First-principles data

r2SCAN predicts that MoI2 (space group Cmce, #64) has a theoretical energy band gap of 1.9 eV.

r2SCAN+rVV10 predicts that Al2Mn3Si3O12 (space group Ia-3d, #230) has a bulk modulus B of 183 GPa. As measured, it has a bulk modulus of 178.8 GPa (Brillouin scattering).

optB86b-vdW predicts that awaruite (Ni3Fe) has a c33 of 297 GPa, a c44 of 137 GPa and a c66 of 137 GPa. Experimentally, it has a C44 of 123 GPa (rectangular parallelepiped resonance).

optB88-vdW predicts that khatyrkite (Al2Cu) has a mean atomic volume of 15 Å³/atom. When Al2Cu (I4/mcm) is measured, the volume is 14.96 Å³/atom (diffraction).

HSE06 gives pyrite-type RuS2 (space group Pa-3, #205) a theoretical energy band gap of 1.9 eV. Measurements on RuS2 (Pa-3) find a band gap of 1.3 eV (single crystal, optical).

B3LYP predicts that chalcopyrite SnZnSb2 has a mean atomic volume of 33 Å³/atom.

HSEsol predicts that double perovskite TaYSr2O6 has a theoretical minimum direct band gap of 5.54 eV. Measurements on TaYSr2O6 (P21/c) find a band gap of 4.7 eV (powder, diffuse reflectance).

r2SCAN+D4 gives hexagonal ReB2 (space group P63/mmc) an isotropic shear modulus of 296 GPa, a polycrystalline elastic modulus E of 697 GPa, an isotropic transverse contraction ratio of 0.177, a c11 of 684 GPa, a c12 of 163 GPa and a c13 of 127 GPa. Measurements on it find a shear modulus of 273 GPa (hexagonal ReB2 type, 295 K, resonant ultrasound spectroscopy), a Young's modulus of 661 GPa (hexagonal ReB2 type, 295 K, resonant ultrasound spectroscopy), a Poisson's ratio of 0.21 (hexagonal ReB2 type, 295 K, resonant ultrasound spectroscopy), a C11 of 674 GPa (hexagonal ReB2 type, 295 K, resonant ultrasound spectroscopy), a C12 of 192 GPa (hexagonal ReB2 type, 295 K, resonant ultrasound spectroscopy) and a C13 of 185 GPa (295 K, resonant ultrasound spectroscopy).